DFT results

At the HISS level, the (100) surface of Sc3Se in I-4, No. 82 (11.0 Å thick film) shows a computed Eg of 0.00 eV. According to HISS, the (100) surface of La2Ir2Pt2P3 in I-4m2, No. 119 (4.1 Å thick film) has a computed Eg of 0.00 eV. At the HSE12+SOC level, the (100) surface of YBiV2O8 in I-4m2, No. 119 (7.2 Å thick film) shows a computed Eg of 4.79 eV. When bulk Bi0.5Y0.5VO4 (alloy, I41/amd) is measured, the band gap is 2.7 eV (diffuse reflectance onset). At the PBEsol+DMFT level, Rh3Co5 in I-4m2, No. 119 shows a computed Eg of 0.00 eV.